Calculated properties

Within r²SCAN, triclinic Ba4Hf3S12Zr [P-1] ([001] axis strained uniaxially by -3%) is found to have a lattice parameter a of 7.105 Å, a unit-cell edge length b of 7.083 Å, a cell length c of 9.666 Å, a volumetric mass density of 5.328 g/cm³, a mean distance to the closest neighbouring atom of 2.624 Å and a shortest Ba–neighbor distance in the first coordination shell of 3.117 Å.
Within LDA, AuAg2Cu2In7 [P2] (-3% biaxial strain in the (001) plane, other dimensions held) is found to have a N(E) within ~0.4 eV of EF of 0.355 states/eV per atom.
trigonal AsCd2Cl [P3m1] ([0001] axis strained uniaxially by -2%) was studied in GGA-PBEsol, where its strain energy equals 1.229 meV/atom and its uniaxial stress σ (positive in tension) equals -0.490 GPa.
orthorhombic Si4TiZr [F222] (biaxially strained by -0.8% in the (010) plane) was studied in GGA-PBE, where its N(E) within ~0.2 eV of EF equals 0.353 states/eV per atom, its strain energy equals 2.521 meV/atom and its mean in-plane normal stress in the tension-positive convention equals -3.321 GPa.
Within PBE+D3(BJ), NbWSe3Te [P3m1] (+1.5% biaxial strain in the (0001) plane) is found to have an ε⊥ (normal to the (0001) plane) of -0.609 %.
In the lab, unstrained WO3 (P21/c) shows a volume of 13.22 Å³/atom (diffraction). WO3 [Pm-3m] (+0.8% biaxial strain in the (001) plane) was studied in GGA-PBEsol, where its mean atomic volume equals 14 Å³ per atom.
monoclinic PdPtTe4 [P21/c] ([001] axis strained uniaxially by +1.2%) was studied in GGA-PBEsol, where its strain energy equals 0.855 meV/atom and its uniaxial stress σ (positive in tension) equals 0.903 GPa.
TiPt3Si3Ge [Pm] was studied in PET-MAD-S 1.6 (machine-learned potential) (remark: without LO-TO splitting), where its ω_max(Γ) equals 380 cm^-1.
trigonal Pb2S6Ti [P-3m1] was studied in PBE+D3(BJ), where its volumetric mass density equals 5.509 g/cm³, its mean distance to the closest neighbouring atom equals 2.601 Å, its lattice parameter a equals 3.681 Å, its cell length c equals 16.81 Å and its mean distance between the lead site and the 6 closest atoms equals 2.659 Å.
rhombohedral InO4ScZn [R3m] (biaxially strained by +1.6% in the (11-20) plane) was studied in GGA-PBEsol, where its lattice parameter a equals 3.429 Å, its cell length c equals 26.85 Å, its volumetric mass density equals 5.355 g/cm³, its mean distance to the closest neighbouring atom equals 2.039 Å, its shortest O–neighbor distance in the first coordination shell equals 1.962 Å and its maximum distance from O to its first-shell neighbors equals 2.270 Å.
Within LDA, trigonal Be2MgP2 [P-3m1] is found to have a static k value of 17.
Within PET-MAD-S 1.6 (machine-learned potential), PbSiBi2 [P3m1] is found to have a lowest optical phonon frequency at Γ (imaginary shown as negative) of 24.67 cm^-1.
Within HSE06@PBE, hexagonal CdSe3Zn2 [P63mc] is found to have a calculated smallest direct gap of 1.705 eV.
Within GGA-PBEsol, tetragonal Cl2F2HgK2 [I4/mmm] is found to have a mean atomic volume of 26 Å³ per atom.
Within HSE06@PBE, a two-dimensional crystal of In2SeTe (-1% in-plane biaxial strain) (remark: doubtful) is found to have an IP of 5.7 eV.
Within r²SCAN, a two-dimensional crystal of BiSbSe3 (remark: doubtful) is found to have an IP of 5.9 eV.
hexagonal AuBSi [P63/mmc] was studied in TPSS, where its calculated band gap equals 0.0 eV.
BeSeO4 [I-4] was studied in LAK, where its elastic modulus C33 equals 82.69 GPa, its elastic modulus C44 equals 36.01 GPa, its ν (Hill average) equals 0.179, its vL (polycrystal) equals 4.781 km/s, its transverse sound velocity vt of the polycrystalline aggregate equals 2.988 km/s and its Debye temperature ΘD from the average sound velocity equals 418.3 K.
Within PBE+D3(BJ), monoclinic Al3As2Sb [Pm] (remark: doubtful: it includes the strain energy of another functional's geometry) is found to have a ΔEf of -0.3 eV atom⁻¹.
Within HSEsol, rhombohedral InN2Sc [R-3m] (P = 8 GPa) is found to have a calculated smallest direct gap of 3.814 eV.
cubic KS3Ta [Pm-3m] was studied in GGA-PBE, where its N(E) within ~0.2 eV of EF equals 0.344 states/eV per atom.
monoclinic CoNiRu2 [Cm] was studied in GGA-PBEsol, where its ΔEf equals 0.1 eV atom⁻¹.
Within GGA-PBEsol, orthorhombic Si8Ti3Zr [C222] ([100] axis strained uniaxially by -1%) is found to have a lattice parameter a of 8.219 Å, a unit-cell edge length b of 8.639 Å, a cell length c of 4.845 Å, a volumetric mass density of 4.435 g/cm³, a mean distance to the closest neighbouring atom of 2.544 Å and a shortest Si–neighbor distance in the first coordination shell of 2.514 Å.
monoclinic GeRu2Si [P21] ([010] axis strained uniaxially by -1.5%) was studied in GGA-PBE (remark: without LO-TO splitting), where its ω_max(Γ) equals 415 cm^-1.
monoclinic AgCo [P2/m] was studied in GGA-PBE, where its magnetic moment per atom equals 0.8 μB/atom.
Within GFN1-xTB (tight binding), tetragonal C7GeSi6 [I-4m2] is found to have an effective mass of electrons of 0.43 m_e.
Within GGA-PBE, rock-salt GaN [Fm-3m] (-3% biaxial strain in the (001) plane) is found to have a lowest optical phonon frequency at Γ (imaginary shown as negative) of -173.3 cm^-1.
rhombohedral HgSSeZn [R3m] (P = 1 GPa) was studied in SevenNet-l3i5+D3(BJ) (machine-learned potential) (remark: without LO-TO splitting), where its ω_max(Γ) equals 281 cm^-1.
Within GGA-PBEsol, SrLaFeTiO6 [F-43m] (-0.75% uniaxial strain along [111]) is found to have a mean atomic volume of 11 Å³ per atom.
monoclinic ClCsO3 [P21/m] was studied in GGA-PBEsol (remark: doubtful), where its orientationally averaged effective hole mass (harmonic average) equals 4.510 m_e.
Within PET-MAD-S 1.6+D3(BJ) (machine-learned potential), rhombohedral LuO3Y [R3c] ([11-20] axis strained uniaxially by -1.5%) is found to have a strain energy of 1.742 meV/atom and a uniaxial stress σ (positive in tension) of -2.640 GPa.
Within MACE-MPA-0 (machine-learned potential), tetragonal CdCl6Cs2Sn [P4/mmm] is found to have a polycrystalline shear modulus in the Voigt-Reuss-Hill approximation of 12.09 GPa, an isotropic Young's modulus in the Voigt–Reuss–Hill (VRH) scheme of 30.98 GPa, an elastic modulus C11 of 43.48 GPa, an elastic modulus C12 of 11.25 GPa, an elastic modulus C13 of 12.94 GPa and an elastic modulus C33 of 52.29 GPa.